Calculated properties

formula & space group & experiment & functional & result \\
\hline
B19 TiPd & Pmma & a = 4.55 Å (powder, X-ray diffraction, on the paper's own axes) & LAK & length of lattice vector a 4.567 Å; b lattice parameter 2.886 Å; c 4.959 Å \\
Mn$_4$Nb$_2$O$_9$ & #165 & a = 5.335, c = 14.32 Å (Nb2Mn4O9 type) & B3LYP & length of lattice vector a 5.345 Å; c 14.485 Å \\